We ran DFT-PBE on Ir2PtCuAl4 in Pm and found that its unit-cell edge length a is 5.379 Å, its lattice parameter b is 2.897 Å, its length of lattice vector c is 7.740 Å, its mass density is 10.83 g/cm3, its mean nearest-neighbour distance is 2.585 Å and its angle β between the conventional lattice vectors a and c is 107.4 degrees.
When MnFe2PtNi12 intermetallic in No. 166 is calculated with DFT-PBEsol, the unit-cell edge length a is 4.984 Å, the length of lattice vector c is 24.44 Å, the mass density is 10.10 g/cm3 and the mean nearest-neighbour distance is 2.470 Å.
We ran DFT-PBE on a two-dimensional structure of hafnium tantalum selenide HfTaSe4 (uniaxial strain εyy = -1%, y in-plane and ⊥ shortest lattice vector) and found that its unit-cell edge length a is 3.624 Å, its lattice parameter b is 6.228 Å, its mean nearest-neighbour distance is 2.627 Å, its thickness excluding van der Waals radii is 3.269 Å, its minimum first-shell coordination distance d_min of Ta is 2.613 Å and its largest Ta–ligand distance in the first coordination shell is 2.628 Å.
When Sr2CuO2I2 in I4/mmm is calculated with PBE+D3(BJ), the unit-cell edge length a is 4.034 Å, the length of lattice vector c is 19.55 Å, the mass density is 5.474 g/cm3, the mean nearest-neighbour distance is 2.563 Å, the minimum first-shell coordination distance d_min of I is 3.331 Å and the largest I–ligand distance in the first coordination shell is 3.383 Å. In the lab, it shows a = 4.03 Å (powder).
We ran DFT-PBEsol on Bi2MnFeO6 in R3 (+1.5% biaxial strain in the (0001) plane) and found that its unit-cell edge length a is 5.574 Å, its length of lattice vector c is 13.16 Å, its mass density is 8.789 g/cm3, its mean nearest-neighbour distance is 2.031 Å, its minimum first-shell coordination distance d_min of O is 1.933 Å and its largest O–ligand distance in the first coordination shell is 2.090 Å.
We ran PBE+D3(BJ) on 2H-WSe2 in P63/mmc and found that its unit-cell edge length a is 3.281 Å, its length of lattice vector c is 12.79 Å, its mass density is 9.522 g/cm3, its mean nearest-neighbour distance is 2.536 Å, its minimum first-shell coordination distance d_min of W is 2.536 Å and its largest W–ligand distance in the first coordination shell is 2.536 Å. In the lab, WSe2 (P63/mmc) shows a = 3.287, c = 12.983 Å (2H hexagonal, powder, 300 K, synchrotron XRD) and a density of 9.2 g/cm³ (hexagonal, 298 K).
We ran rev-vdW-DF2 on CoSbO3 in No. 99 (+1.6% equibiaxial strain in (001)) and found that its unit-cell edge length a is 3.703 Å, its length of lattice vector c is 4.657 Å, its mass density is 5.946 g/cm3, its mean nearest-neighbour distance is 1.939 Å, its minimum first-shell coordination distance d_min of O is 1.752 Å and its largest O–ligand distance in the first coordination shell is 2.211 Å.
We ran DFT-PBE on In3AsSb2 in No. 139 (-1.5% equibiaxial strain in (001)) and found that its unit-cell edge length a is 4.194 Å, its length of lattice vector c is 18.21 Å, its mass density is 6.875 g/cm3, its mean nearest-neighbour distance is 2.904 Å, its minimum first-shell coordination distance d_min of In is 2.835 Å and its largest In–ligand distance in the first coordination shell is 3.183 Å.